[PW91] ZrWSi [Ima2], (0 1 0) face, d_slab = 6.2 Å: density of states within about 0.2 eV of the Fermi level = 1.116 states/eV per atom
[PBEsol] rutile tungsten(IV) oxide [P42/mnm], (0 0 1) face, d_slab = 6.7 Å (remark: doubtful): density of states within about 0.2 eV of the Fermi level = 0.149 states/eV per atom
[PBEsol] Th2Al [I4/mcm], (1 0 1) face, d_slab = 6.7 Å: density of states within about 0.2 eV of the Fermi level = 1.420 states/eV per atom
[PBEsol] Hf2BO [R-3m]: density of states within about 0.4 eV of the Fermi level = 0.291 states/eV per atom
[optB88-vdW] orthorhombic platinum monosilicide, (0 1 0) face, d_slab = 3.6 Å (remark: doubtful: it includes the strain energy of another functional's geometry): surface energy = 1.18 J/m²
[r²SCAN+rVV10] TiMoSe2Te2 [P3m1], neutral Te antisite on the Se site (next to 3 Mo), supercell of 24 atoms: density of states within about 0.4 eV of the Fermi level = 0.362 states/eV per atom
[LDA] WVO4 [Cmmm], (0 1 0) face, d_slab = 6.7 Å: density of states within about 0.2 eV of the Fermi level = 0.616 states/eV per atom
[PBEsol] Co [Fm-3m], (111) surface, 8.0 Å film: surface energy = 2.41 J/m² [lab value: Co (Fm-3m): mean surface energy 2.282 J/m² (high temperature, near melting point)]
[r²SCAN+D3(BJ)] Al3P2As [I-4m2], (1 0 0) face, d_slab = 5.9 Å: ionization potential = 5.72 eV
[PBE] ordered Sn0.5Ge0.25Si0.25 [P3m1], (11-20) face, H-passivated thin film, t = 8.6 Å: electron affinity = 3.67 eV
[r2SCAN] Ru2Cu3Al5 [C2/m], (1 0 0) face, d_slab = 12.1 Å: density of states within about 0.2 eV of the Fermi level = 0.422 states/eV per atom
[MACE-MPA-0 (machine-learned potential)] YAuSn [P63mc]: formation energy = -0.85 eV per atom
[PBEsol] Rh [Fm-3m], Pd substituting for Rh, 1 in 27: substitution energy = 0.30 eV
[r²SCAN+D3(BJ)] Mo2Se3Te [P3m1], neutral Te vacancy, 24-atom cell: theoretical widest gap near the Fermi level = 0.344 eV, theoretical gap between filled and empty levels = 0.344 eV [lab value: Mo2Se3Te (alloy, P63/mmc): optical gap 1.42 eV (1 layer, photoluminescence peak)]
[PBEsol] InGa2Al3As6 [Pm], neutral As vacancy defect (site 5 of 6), 24-atom supercell, referenced to the pure elements: formation energy = 2.38 eV
[PBE] indium monoantimonide-I, neutral In vacancy defect, in the indium-rich limit, using a cell of 32 atoms: formation energy = 2.39 eV
[PBEsol] Fe3Ni2 [P4/mmm]: lattice constant a = 2.441 Å, lattice constant c = 18.11 Å
[HSEsol] Janus SnSSe [P3m1], nanosheet, 1L (remark: doubtful): electron affinity = 4.96 eV
[PBE] skutterudite LaOs4As12, Ge atom occupying an As lattice site, 1/24 substitution: density of states within about 0.4 eV of the Fermi level = 0.389 states/eV per atom
[PBE] Ta2VC3 [Immm], (001) surface, 18.6 Å film: work function = 4.06 eV
[PBEsol] ordered Sn1.5Ge0.5C [P3m1], (11-20) face, d_slab = 5.7 Å: theoretical band gap = 0.00 eV
[EAM (force field)] Ag3W [Fm-3m]: volume = 17.2 Å³ per atom
[PBEsol] TiBiFeRuO6 [R3]: theoretical band gap = 0.00 eV
[PBEsol] Ge5Si2C [P3m1], (11-20) surface, 7.5 Å film: mean distance to the nearest neighbour = 2.233 Å, distance between the film's outermost nuclei = 7.038 Å, shortest distance between two atoms = 1.848 Å